Computed values

We ran DFT-HSE06 on La2YScO6 (R3) and found that its B<sub>0</sub> is 133 GPa.
When Ga<sub>5</sub>NSb<sub>4</sub> (No. 8) is calculated with optB88-vdW, the density of electronic states g(E) within roughly 0.2 eV on either side of the Fermi level is 0.089 states/eV per atom.
We ran r²SCAN+rVV10 on Ta<sub>2</sub>CoAl<sub>3</sub> (No. 166) (-0.5% uniaxial strain along [11-20]) and found that its V/N is 14 Å³/atom.
When CdPb<sub>3</sub>S<sub>3</sub>Se (No. 160) is calculated with DFT-PBEsol (remark: without LO-TO splitting), the highest phonon wavenumber at q = 0 (without LO–TO splitting) is 274 cm^-1.
When Na<sub>2</sub>RbPS<sub>4</sub> (No. 121) is calculated with DFT-PBEsol, the V/N is 25 Å³/atom.
As measured, Sb2Te2Se (rhombohedral tetradymite-type, R-3m) has a highest zone-centre phonon of 168 cm⁻¹ (300 K, polarised micro-Raman). We ran DFT (LDA) on Sb2Te2Se (Immm) (remark: without LO-TO splitting) and found that its highest phonon wavenumber at q = 0 (without LO–TO splitting) is 155 cm^-1.
We ran DFT (LDA) on Ga<sub>2</sub>Al<sub>2</sub>P<sub>3</sub>Sb (No. 160) (+2.25% shear strain between [0001] and [1-100]) (remark: doubtful: the gap is so narrow that the bands may be crossed or inverted) and found that its calculated band-gap energy is 0.1 eV.
Experiment gives unstrained BaZnO2 (P3121) a volume of 17.00 Å³/atom (diffraction). When barium zincate (BaZnO<sub>2</sub>) (No. 152) (-3.6% uniaxial strain along [0001]) is calculated with DFT-PBEsol, the V/N is 16 Å³/atom.
We ran MEAM (force field) on MnCo (Pmma) (+1% biaxial strain in the (001) plane) (remark: without LO-TO splitting) and found that its highest phonon wavenumber at q = 0 (without LO–TO splitting) is 245 cm^-1.
When Ga<sub>2</sub>Al<sub>2</sub>B<sub>3</sub>As<sub>7</sub> (No. 119) is calculated with PET-OMAD-S (machine-learned potential), the second-order elastic constant C<sub>44</sub> is 62.61 GPa, the Poisson's ratio from the Hill-averaged bulk and shear moduli is 0.254, the empirically estimated Vickers hardness is 7.781 GPa, the v<sub>L</sub> (polycrystal) is 5.705 km s⁻¹, the transverse sound velocity v<sub>t</sub> of the polycrystalline aggregate is 3.278 km s⁻¹ and the Debye temperature derived from elastic moduli is 409.4 K.
We ran DFT-PBEsol on Fe<sub>2</sub>CuAl<sub>3</sub> (No. 123) and found that its lowest q = 0 optical phonon frequency ν<sub>opt</sub> (minus sign if imaginary) is 151.1 cm^-1.
When KNa<sub>2</sub>Au<sub>3</sub>P<sub>2</sub> (No. 166) (+1.5% shear strain between [1-100] and [0001]) is calculated with DFT-r2SCAN, the calculated band-gap energy is 0.6 eV.